DFT results

PbSc2B2O7 (R32) by GGA-PBEsol => formation energy -2.65 eV/atom
CoNi2Sn6 (I4/mmm) by CHGNet 0.3.0 (machine-learned potential) => volume per atom 20.1 Å3/atom
indium gallium nitride InGa5N6 (Cm), -1.5% biaxial strain parallel to (001), zero out-of-plane strain by DFT-LDA => theoretical Eg 1.47 eV
Li-Mg-Ag compound LiMg2Ag (Fm-3m) by GGA-PBE => elastic constant C44 42.52 GPa, νH 0.262, longitudinal wave velocity of the polycrystalline aggregate 4.694 km s⁻¹, polycrystalline shear wave velocity 2.665 km s⁻¹, Debye temperature ΘD from the average sound velocity 332.8 K
indium aluminum arsenide InAl3As4 (Amm2), fixed GaAl3As4 cell by HSE03 => theoretical minimum direct energy gap 1.748 eV
pyrite-type RuS2 (Pa-3), -3% uniaxial strain along [111] by PET-OMAD-S (machine-learned potential) => E(ε) − E(0) 9.938 meV per atom, uniaxial stress (tension positive) -7.356 GPa
niobium rhenium sulfide NbReS4, 2D sheet by PW91 => E_vac − E_CBM 4.54 eV
Ti2WMoC4 (C2/m), +1% biaxial strain in the (001) plane by r²SCAN => unit cell dimension a 10.34 Å, unit cell dimension b 3.090 Å, c-axis lattice parameter 5.276 Å, density 8.476 g cm⁻³, average nearest-neighbour interatomic distance 2.163 Å, shortest bond length from Ti to its first coordination sphere 2.156 Å
Ga3Al2As4Sb (R3m), ε_biax = +1.6% in the (0001) plane by GGA-PBEsol => (0001) out-of-plane strain -0.783 %
In2GaP2Bi (P3m1) by DFT-LDA (remark: doubtful: it includes the strain energy of another functional's geometry) => formation energy -0.12 eV/atom
ThCr2Si2-type BaRh2As2, uniaxial [100] strain of +1% by PW91 => volume per atom 21.9 Å3/atom
1T-SnSe2 (P-3m1), +2% biaxial strain in the (0001) plane by LDA+SOC => theoretical Eg 0.00 eV [experiment: unstrained SnSe2 (P-3m1): band gap = 1.31 eV (indirect absorption edge at 5-300 K)]